Crystal	Space group	Case	Functional	Remark	Result	measured
Sb2Te3	-	nanosheet, in-plane εxx = εyy = +1%	PBE+D4	without LO-TO splitting	highest optical phonon frequency at Γ 176 1/cm	-
Ru2CoNiSi8	P2/m	-	PBE	doubtful: it includes the strain energy of another functional's geometry	ΔEf -0.33 eV/atom	-
Nb3N2O3	Cmc21	-	SCAN	doubtful: it includes the strain energy of another functional's geometry	ΔEf -2.00 eV/atom	-
pyrochlore AgTaO3	Fd-3m	(110) plane strained biaxially by +2.4%, remaining dimensions unchanged	PBE	-	energy difference ΔE with respect to the unstrained lattice 14.89 meV/atom; mean in-plane stress (negative in compression) 6.457 GPa	-
TiPt2S2Se4	-	nanosheet, uniaxial Δa/a0 = -2%, with a the shortest lattice vector	LDA	doubtful	electron band mass 0.78 mₑ	-
InGaPAs	Pmm2	+2.4% uniaxial strain along [010]	PBE	without LO-TO splitting	highest optical phonon frequency at Γ 301 1/cm	-
InGa2Sb3	P63mc	-	SevenNet-l3i5+D3(BJ) (machine-learned potential)	-	C44 12.05 GPa; ν (Hill average) 0.333; Vickers hardness predicted by an empirical model 2.155 GPa; isotropic aggregate VP 3.187 km s⁻¹; isotropic aggregate VS 1.595 km s⁻¹; Debye temperature ΘD from the average sound velocity 170.4 K	-
MnB4	Immm	antiferromagnetic order between adjacent (110) planes	LDA	-	ρ 4.654 g/cm³; average distance from each atom to its closest neighbor 1.758 angstrom	MnB4 (monoclinic): density 4.45 g/cm³ (theoretical density)
YTe	F-43m	-	r2SCAN	-	mean atomic volume 40.1 Å³ per atom	YTe (Fm-3m): volume 28.30 Å³/atom (diffraction)
MnLi	Pm-3m	-	LDA	-	total magnetic moment per atom 0.00 Bohr magnetons per atom	-
BaO	P4/nmm	-	PBE+D3(BJ)	doubtful	hole effective mass (harmonic mean over directions) 1.615 mₑ	-
Fe2CoPt3Ni2	Pmm2	+1% biaxial strain in the (001) plane	PBEsol	doubtful	density of states N(E) averaged over approximately EF ± 0.2 eV 0.780 states/eV per atom; spin polarisation near the Fermi level -52.57 %; energy difference ΔE with respect to the unstrained lattice 2.693 meV/atom	-
Ni3Sn2Bi2	Cm	uniaxial strain ∥ [100]: +2%, transverse dimensions constant	optB86b-vdW	-	density of states N(E) averaged over approximately EF ± 0.2 eV 0.538 states/eV per atom	-
Cr2F5	C2/c	uniaxial [010] strain of -1.5%	PBE	-	maximum first-shell bond length around chromium 1.987 angstrom; mean transverse strain ε_trans 0.038 %	-
Pd5IrGeSi2	Amm2	-	PET-OMat-S (machine-learned potential)	-	ΔEf -0.57 eV/atom	-
Co4GeSi3	R3	-1% uniaxial strain along [11-20]	r2SCAN	-	mean transverse strain ε_trans 0.281 %	-